DFT results

compound & symmetry & case & theory & remark & result & measured \\
\hline
tetragonal HfTiCu & I4mm & - & mBEEF & - & density of states within about 0.2 eV of the Fermi level 0.540 states/eV per atom; mean Fermi velocity 3.538 10⁵ m/s & - \\
Ni2In-type MnCoGe & - & +0.8% biaxial strain in the (10-10) plane & PBEsol & - & density of states within about 0.2 eV of the Fermi level 0.773 states/eV per atom; spin polarisation near the Fermi level -7.44 %; largest spin moment on one atom 2.489 μB; energy relative to the unstrained cell 1.618 meV/atom; mean in-plane stress, positive in tension 2.599 GPa & MnCoGe (hexagonal Ni2In-type, P63/mmc): ordered moment 2.4 μB (for Mn, NMR) \\
cubic TiNbMoCu & F-43m & +0.5% biaxial strain in the (001) plane & AM05 & - & density of states within about 0.2 eV of the Fermi level 0.997 states/eV per atom; mean Fermi velocity 3.393 10⁵ m/s; energy relative to the unstrained cell 0.299 meV/atom; mean in-plane stress, positive in tension 0.799 GPa & - \\
orthorhombic HfTi2NbN4 & Pmm2 & on the lattice of HfZr2NbN4 & HSE06 & - & density of states within about 0.2 eV of the Fermi level 0.427 states/eV per atom & - \\
Ti5Ru & Cmmm & +1% uniaxial strain along [100] & r2SCAN+SOC & - & density of states within about 0.2 eV of the Fermi level 1.118 states/eV per atom; energy relative to the unstrained cell 0.913 meV/atom; uniaxial stress, positive in tension 1.819 GPa & - \\
hexagonal wolfram (W) & P6/mmm & - & PBEsol+SOC & - & density of states within about 0.2 eV of the Fermi level 1.188 states/eV per atom; mean Fermi velocity 3.265 10⁵ m/s & - \\
CaZnGa2Al & I-4m2 & -1.5% biaxial strain in the (001) plane & BEEF-vdW & - & density of states within about 0.2 eV of the Fermi level 0.210 states/eV per atom; energy relative to the unstrained cell 3.640 meV/atom; mean in-plane stress, positive in tension -1.798 GPa & - \\
tetragonal Mg6LaZr & P4/mmm & - & BLYP & - & density of states within about 0.2 eV of the Fermi level 0.614 states/eV per atom & - \\
tetragonal MgRh2NiC & P4/mmm & -1.6% biaxial strain in the (110) plane & HISS & - & density of states within about 0.2 eV of the Fermi level 0.073 states/eV per atom; energy relative to the unstrained cell 7.957 meV/atom; mean in-plane stress, positive in tension -6.769 GPa & - \\
trigonal Ta3MoGe2C2 & P3m1 & - & PBEsol & - & density of states within about 0.2 eV of the Fermi level 0.391 states/eV per atom; shear modulus (Hill average) 109.0 GPa; Young's modulus (Hill average) 282.2 GPa; elastic constant C11 330.9 GPa; elastic constant C12 152.8 GPa; elastic constant C13 194.2 GPa & - \\
rhombohedral cuprous hexafluoroantimonate (CuSbF6) & R-3 & - & TASK & - & density of states within about 0.2 eV of the Fermi level 0.341 states/eV per atom; largest spin moment on one atom 0.077 μB & - \\
rhombohedral VTiCN & R-3m & - & MGGAC & - & density of states within about 0.2 eV of the Fermi level 0.433 states/eV per atom & - \\
monoclinic ScAsS2 & C2/c & - & HSE06 & - & density of states within about 0.2 eV of the Fermi level 0.231 states/eV per atom & - \\
YZrGe & P4/nmm & - & r2SCAN & - & density of states within about 0.2 eV of the Fermi level 0.702 states/eV per atom & - \\
LaPd4Cu & Cmmm & - & HSE12s+SOC & - & density of states within about 0.2 eV of the Fermi level 0.185 states/eV per atom & - \\
trigonal Ti3TaIn2 & P-3m1 & - & HSE06 & - & density of states within about 0.2 eV of the Fermi level 0.550 states/eV per atom; shear modulus (Hill average) 57.13 GPa; Young's modulus (Hill average) 149.7 GPa; elastic constant C11 213.1 GPa; elastic constant C12 118.2 GPa; elastic constant C13 70.50 GPa & - \\
tetragonal Mg4PdSn & I422 & on the lattice of Mg4PdAl & HSE12s+SOC & - & density of states within about 0.2 eV of the Fermi level 0.356 states/eV per atom & - \\
tetragonal CaIr2SiPb & I4mm & on the lattice of CaIr2SiGe & PBEsol & - & density of states within about 0.2 eV of the Fermi level 0.270 states/eV per atom & - \\
hexagonal YPtSn & P63mc & - & HISS+SOC & - & density of states within about 0.2 eV of the Fermi level 0.586 states/eV per atom & - \\
monoclinic Sc4CSeS2 & P2/m & - & HISS & - & density of states within about 0.2 eV of the Fermi level 0.241 states/eV per atom & - \\
orthorhombic PtGeSi & Imm2 & - & PBEsol & - & density of states within about 0.2 eV of the Fermi level 0.404 states/eV per atom; mean Fermi velocity 8.605 10⁵ m/s & - \\
tetragonal Y2RuAl & P4/mmm & - & revTPSS & - & density of states within about 0.2 eV of the Fermi level 0.528 states/eV per atom; mean Fermi velocity 4.797 10⁵ m/s & - \\
tetragonal V2Pd & P4/nmm & at 2 GPa & PBEsol & - & density of states within about 0.2 eV of the Fermi level 0.877 states/eV per atom & - \\
cubic PdAg & Fd-3m & - & HSE06 & doubtful & density of states within about 0.2 eV of the Fermi level 0.316 states/eV per atom & - \\